We ran PBEsol on orthorhombic Al4P2AsSb (Pmm2) (at 6 GPa) (remark: doubtful: the gap is so narrow that the bands may be inverted) and found that its effective mass of electrons is 0.25 m_0.

We ran HSE06 on O'3-NaNiO2 (C2/m) and found that its computed bandgap energy is 1.9 eV.

When orthorhombic Fe4O5 (Cmcm) is calculated with PBE (remark: not the ground state; doubtful: the average over energy may be far from the value at the Fermi level itself, and can even change the other way), the density of states N(E) averaged over approximately E_F ± 0.4 eV is 0.752 states/eV per atom and the spin polarization ratio near the Fermi energy is -48.59 %.

As measured, unstrained La2O3 (Ia-3) has a volume of 18.62 Å³/atom (diffraction). We ran PBEsol on hexagonal La2O3 (P-3m1) ((0001) in-plane biaxial strain of -3%) and found that its volume is 16 Å³/atom.

Experimentally, unstrained NiS (R3m) has a volume of 14.02 Å³/atom (diffraction). We ran PET-MAD-S 1.6 (machine-learned potential) on millerite (NiS) (R3m) (-1% biaxial strain in the (0001) plane) and found that its volume is 14 Å³/atom.

When tetragonal Ti3SrBa2O9 (P4mm) (under biaxial strain of -2.4% in the (001) plane, other dimensions fixed) is calculated with PBE (remark: doubtful), the energy relative to the unstrained structure is 19.95 meV/atom.

When In2GaAlP4 (Pm) is calculated with PBE+D3(BJ) (remark: doubtful: it includes the strain energy of another functional's geometry), the formation energy from the elements is -0.3 eV atom⁻¹.

We ran LDA (VWN) on monoclinic Sn3TaSe8 (P2/m) ((010) in-plane biaxial strain of +1%) and found that its computed bandgap energy is 0.0 eV.

When trigonal Al2FeScO6 (P-3m1) is calculated with PBEsol (remark: not the ground state), the maximum site-projected spin moment is 4.060 μB.

When monoclinic VTiTa2C4 (C2/m) (-2.4% axial strain in the [010] direction) is calculated with PW91, the computed bandgap energy is 0.0 eV.

We ran LDA on hexagonal TaSSe (P-6m2) (in the unit cell of ReSSe) and found that its density of states N(E) averaged over approximately E_F ± 0.2 eV is 0.970 states/eV per atom.

When hexagonal SnTa3S6 (P6_3/mcm) (under biaxial strain of +2% in the (11-20) plane, other dimensions fixed) is calculated with PBEsol, the density of states N(E) averaged over approximately E_F ± 0.4 eV is 0.262 states/eV per atom, the energy relative to the unstrained structure is 7.974 meV/atom and the mean biaxial stress (tension positive) is 3.091 GPa.